HSE06 gives V substituting for Cr in K2Cr2O7 (C2/c) (1 in 8) a calculated largest gap near E_F of 2.603 eV, a calculated highest occupied to lowest unoccupied eigenvalue gap of 2.603 eV, a net spin magnetisation per cell of 1 μB and a largest on-site spin moment of 0.772 μB.

HISS gives P substituting for As in a sheet of GeAsSe (1 in 12) a calculated largest gap near E_F of 1.859 eV and a calculated highest occupied to lowest unoccupied eigenvalue gap of 1.859 eV.

r2SCAN predicts that Hg substituting for Zn (site 1 of 2) in CdZn4O5 (I-4m2) (1 in 20) has a calculated largest gap near E_F of 0.564 eV and a calculated highest occupied to lowest unoccupied eigenvalue gap of 0.564 eV.

HSE06+D3(BJ) predicts that a neutral S-on-Ga antisite in Mg2Ga2S5 (P-3m1) (36-atom cell) has a calculated largest gap near E_F of 1.518 eV and a calculated highest occupied to lowest unoccupied eigenvalue gap of 0.000 eV.

HISS predicts that a V(O)⁰ center (site 2 of 2) in MnZnTi2O6 (R3, rhombohedral) (40-atom supercell) has a calculated largest gap near E_F of 2.270 eV, a calculated highest occupied to lowest unoccupied eigenvalue gap of 2.270 eV, a net spin magnetisation per cell of 20 μB and a largest on-site spin moment of 4.367 μB.

HSE06 predicts that Ge13Si (R3, rhombohedral) has a calculated largest gap near E_F of 0.833 eV and a calculated highest occupied to lowest unoccupied eigenvalue gap of 0.833 eV.

AM05 predicts that a Ru(Sn) center in ilmenite-type CaSnO3 (1 out of 8) has a calculated largest gap near E_F of 1.290 eV and a calculated highest occupied to lowest unoccupied eigenvalue gap of 0.111 eV. Measurements on undoped CaSnO3 (R-3) find a band gap of 4.4 eV (powder, optical absorption).

HSE06 predicts that Y2LuAlO6 (R-3, rhombohedral) has a calculated largest gap near E_F of 5.840 eV and a calculated highest occupied to lowest unoccupied eigenvalue gap of 5.840 eV.

HSE06 gives a Cu(Zn) center (next to 4 Te) in HgZnSeTe (P-4m2, tetragonal) (1 out of 8) a calculated largest gap near E_F of 0.552 eV and a calculated highest occupied to lowest unoccupied eigenvalue gap of 0.000 eV.

HSE06 gives a Cu(Zn) center in ordered Hg0.6Zn0.4Te (F222, orthorhombic) (1 out of 6) a calculated largest gap near E_F of 0.569 eV and a calculated highest occupied to lowest unoccupied eigenvalue gap of 0.000 eV.

HSE06 gives a Cd(In) center (next to 2 As and 2 P) in In3Ga2P4As (I-4m2, tetragonal) (1 out of 9) a calculated largest gap near E_F of 1.244 eV and a calculated highest occupied to lowest unoccupied eigenvalue gap of 0.000 eV.

LC-ωPBE predicts that a Cr(Nb) center in Sr2AlNbO6 (Fm-3m, cubic) (1 out of 4) (remark: doubtful: the run may have ended in a false, metastable or unconverged electronic or spin state) has a calculated largest gap near E_F of 2.670 eV and a calculated highest occupied to lowest unoccupied eigenvalue gap of 0.000 eV.

HSEsol predicts that B4PAsSb2 (I-42m, tetragonal) has a calculated largest gap near E_F of 1.284 eV and a calculated highest occupied to lowest unoccupied eigenvalue gap of 1.284 eV.

HSE06 predicts that SnGeSi4N8 (I-4, tetragonal) has a calculated largest gap near E_F of 4.181 eV and a calculated highest occupied to lowest unoccupied eigenvalue gap of 4.181 eV.

r2SCANh predicts that a neutral H interstitial in CdCrF6 (R-3) (32-atom cell) has a calculated largest gap near E_F of 1.397 eV, a calculated highest occupied to lowest unoccupied eigenvalue gap of 0.261 eV, a net spin magnetisation per cell of 9 μB and a largest on-site spin moment of 2.156 μB.

r2SCAN0 gives Na2ThAs2 (P-3m1, trigonal) a calculated largest gap near E_F of 2.728 eV and a calculated highest occupied to lowest unoccupied eigenvalue gap of 2.728 eV.

r2SCAN+D3(BJ)-ATM predicts that Na4MoN2O2 (P-1, triclinic) has a calculated largest gap near E_F of 2.687 eV and a calculated highest occupied to lowest unoccupied eigenvalue gap of 2.687 eV.

HSEsol predicts that Cu2CdGeTe4 (I-42m, tetragonal) (remark: doubtful) has a calculated largest gap near E_F of 0.725 eV.

BLYP predicts that InAl3P3As (R3m, rhombohedral) has a calculated largest gap near E_F of 1.441 eV and a calculated highest occupied to lowest unoccupied eigenvalue gap of 1.441 eV.

r2SCAN0 gives a Zn(Hg) center in HHgOF (P2_12_12_1, orthorhombic) (1 out of 8) a calculated largest gap near E_F of 3.830 eV and a calculated highest occupied to lowest unoccupied eigenvalue gap of 3.830 eV.

DD-r2SCANH predicts that NiBi2PtO6 (R3) has a calculated largest gap near E_F of 2.154 eV, a calculated highest occupied to lowest unoccupied eigenvalue gap of 2.154 eV and a largest on-site spin moment of 1.698 μB.

HSE06 predicts that a neutral O interstitial in Ag3PSe4 (P-43n) (32-atom cell) has a calculated largest gap near E_F of 0.962 eV and a calculated highest occupied to lowest unoccupied eigenvalue gap of 0.000 eV.

HSE06 gives a Bi(Sn) center in SnGe5Se5Te (P3m1, trigonal) (1 out of 4) a calculated largest gap near E_F of 0.355 eV and a calculated highest occupied to lowest unoccupied eigenvalue gap of 0.000 eV.

GAM gives InGaAl2P4 (P222_1, orthorhombic) a calculated largest gap near E_F of 2.030 eV and a calculated highest occupied to lowest unoccupied eigenvalue gap of 2.030 eV.

DD-RSH-CAM predicts that KH2PO4 (Fdd2) has a calculated largest gap near E_F of 10.63 eV and a calculated highest occupied to lowest unoccupied eigenvalue gap of 10.63 eV. As measured, KH2PO4 (I-42d) has a band gap of 7.0 eV (298 K).

HSE06 gives Bi substituting for Te (site 2 of 2) in Ge8SSe5Te2 (Pm) (1 in 4) a calculated largest gap near E_F of 0.744 eV and a calculated highest occupied to lowest unoccupied eigenvalue gap of 0.000 eV.

LDA predicts that a Sn(Pb) center in K2PbSeTe (P-1, triclinic) (1 out of 6) has a calculated largest gap near E_F of 0.947 eV and a calculated highest occupied to lowest unoccupied eigenvalue gap of 0.947 eV.

HSE06 predicts that a Bi(S) center in chalcopyrite AgInS2 (1 out of 16) has a calculated largest gap near E_F of 0.965 eV, a calculated highest occupied to lowest unoccupied eigenvalue gap of 0.965 eV, a net spin magnetisation per cell of 1 μB and a largest on-site spin moment of 0.326 μB. Measurements on undoped AgInS2 (chalcopyrite, I-42d) find a band gap of 1.87 eV (direct).

HSE06 predicts that Hg3Zn5S5Se3 (P3m1, trigonal) has a calculated largest gap near E_F of 0.682 eV and a calculated highest occupied to lowest unoccupied eigenvalue gap of 0.682 eV.

DD-RSH-CAM predicts that BaUO4 (Pbcm, orthorhombic) has a calculated largest gap near E_F of 5.642 eV and a calculated highest occupied to lowest unoccupied eigenvalue gap of 5.642 eV.

HSE06 gives Hf2ZrTiO8 (P-42m, tetragonal) a calculated largest gap near E_F of 5.248 eV and a calculated highest occupied to lowest unoccupied eigenvalue gap of 5.248 eV.

HSE06 predicts that a neutral Te vacancy (site 4 of 4) in Pb8STe7 (P-1) (32-atom cell) has a calculated largest gap near E_F of 0.647 eV and a calculated highest occupied to lowest unoccupied eigenvalue gap of 0.647 eV.